r2SCAN gives an ultrathin sheet of LuScS₂Br₂ (space group No. 25) (2-layer slab) (remark: doubtful) a VBM depth below vacuum of 7.1 eV.
vdW-DF3-opt2 predicts that a Cd substitutional on Ga in Nb₂GaC (space group No. 166) (1-in-7 replacement) has a ΔE_sub of 0.6 eV.
PBEsol predicts that Mn substituting for Cu (4-fold site) in La2Cu3AuAs4 (space group C222) (1 in 9) has a D(E) averaged from about 0.4 eV below to about 0.4 eV above E_F of 0.329 states/eV per atom, a spin polarization near the Fermi level of -26.00 %, a total magnetic moment per cell of 3.878 Bohr magnetons and a highest spin moment of any atom of 3.382 Bohr magnetons.
r2SCAN+rVV10 gives Ge2BiSb3Se8 (space group Pm) a ΔH_mix relative to GeBi₂Se₄ (R3m) and GeSb₂Se₄ (R3m) of -0.138 meV atom⁻¹.
vdW-DF3-opt2 gives neutral Ag on the Hf site in HfPd₂Ag (space group No. 123) (32-atom supercell, referenced to the pure elements) (remark: doubtful: it includes the strain energy of another functional's geometry) a formation enthalpy of 1.5 eV.
PET-MAD-S 1.6 (machine-learned potential) gives Fr2PdH6 (space group Fm-3m) a lowest q = 0 optical phonon frequency ν_opt (minus sign if imaginary) of 48.59 1/cm.
HSE06 predicts that a neutral S vacancy defect (site 1 of 3) in RbTlS₅ (space group No. 8) (simulation box of 28 atoms) has a mean outward displacement of first-shell atoms from the defect site of -0.967 Å and a maximum host-atom displacement Δr_max of 1.780 Å.
r2SCAN predicts that SnGe2C3Si2 (space group P1) (remark: doubtful: the gap is so narrow that the bands may be inverted) has a reciprocal of the direction-averaged inverse hole effective mass of 0.216 mₑ.
PBEsol gives a (100) slab of Mn₂FeCo (space group No. 139) (6.9 Å thick film) (remark: doubtful) a surface energy σ of 3.5 J/m^2.
HISS predicts that a (100) slab of ScIrGa (space group No. 62) (6.3 Å thick film) (remark: doubtful: it includes the strain energy of another functional's geometry) has a surface energy σ of 1.7 J/m^2.
HSE06 predicts that K₂Na₂ThO₄ (space group No. 12) has an E_form of -2.2 eV/atom.
r2SCAN+D3(BJ)-ATM gives a Se substitutional on F (2-fold site) in a sheet of PtOF₂ (1-in-16 replacement) a total magnetic moment per cell of 1 Bohr magnetons and a highest spin moment of any atom of 0.531 Bohr magnetons.
HISS predicts that a (001) slab of CoS₂Cl₂ (space group No. 12) (13.9 Å thick film) (remark: doubtful: a missing or small moment may come from starting with too little spin, or none) has a vacuum work function of 6.4 eV.
BEEF-vdW predicts that Li₃ClI₂ (space group No. 44) has a reciprocal of the direction-averaged inverse hole effective mass of 1.130 mₑ.
PET-OMat-S (machine-learned potential) predicts that SrNi₂Sb₂ (space group No. 129) (remark: without LO-TO splitting) has a highest optical phonon frequency at Γ of 199 1/cm.
PBEsol predicts that Ti₆Al₂N (space group No. 164) has a D(E) averaged from about 0.4 eV below to about 0.4 eV above E_F of 0.990 states/eV per atom.
HSE12s gives the (100) surface of Ta2NbW5 (space group I4/mmm) (9.0 Å film) (remark: doubtful) a D(E) averaged from about 0.2 eV below to about 0.2 eV above E_F of 0.474 states/eV per atom.
HSE06 predicts that HfIrRh₂ (space group No. 123) has a D(E) averaged from about 0.4 eV below to about 0.4 eV above E_F of 0.539 states/eV per atom.
r2SCAN gives Ta₃N₅ (space group No. 63) a unit cell dimension a of 3.880 Å, a b-axis lattice constant of 10.28 Å, a lattice parameter c of 10.31 Å, a ρ of 9.902 g/cc, a mean nearest-neighbor separation of 1.998 Å and a mean bond length at the Ta site for 6-fold coordination of 2.090 Å. Experimentally, it has a = 3.893, b = 10.264, c = 10.264 Å (diffraction, on the paper's own axes) and a density of 9.85 g/cm³.
r2SCAN+rVV10 gives an Y substitutional on Bi in GeBi₂Te₄ (space group No. 166) (with 7.14% yttrium) a calculated largest spacing between adjacent energy levels near the Fermi level of 0.975 eV and a calculated HOMO-LUMO gap of 0.975 eV. In the lab, undoped GeBi2Te4 (R-3m) shows a band gap of 0.23 eV.
PET-OMAD-S (machine-learned potential) gives I substituting for Te in ZrInTe (space group P4/nmm) (1 in 8) a ΔE_sub of 0.4 eV.
HSE06 gives Ta4Nb2C5 (space group C2/m) a D(E) averaged from about 0.4 eV below to about 0.4 eV above E_F of 0.283 states/eV per atom.
HISS gives a (010) slab of ZrNbNiP (space group No. 11) (8.9 Å thick film) a vacuum work function of 3.7 eV.
HSEsol predicts that Ru3Pt5Al8 (space group Pm-3m) (remark: doubtful) has a D(E) averaged from about 0.4 eV below to about 0.4 eV above E_F of 0.254 states/eV per atom.